ordered Ge0.25Si0.75 (P-6m2), -3% biaxial strain in the (0001) plane by DFT (PBEsol) => volume 19.6 Å³ per atom
Lu2ScSn3O6 (C2/m) by r2SCAN meta-GGA => volume 16.0 Å³ per atom
zinc-blende AlP (F-43m), -0.5% biaxial strain in the (110) plane by WC => volume 20.4 Å³ per atom
GaGe2Sb (I-42d), at 3 GPa by DFT (PBEsol) => volume 24.7 Å³ per atom
ordered Ta0.25Nb0.75VAl (Pmm2), -0.5% biaxial strain in the (001) plane by PET-MAD-S 1.6 (machine-learned potential) => volume 15.6 Å³ per atom
IrGe (Pnma) by HSE06 hybrid DFT => volume 15.4 Å³ per atom [measured: volume 15.37 Å³/atom (diffraction)]
Nb2ZnGa5 (Cmmm) by DFT (PBEsol) => volume 15.4 Å³ per atom
BaZnO2 (barium zinc oxide) (P3_121) by optB86b-vdW => volume 16.8 Å³ per atom [measured: volume 16.84 Å³/atom (diffraction)]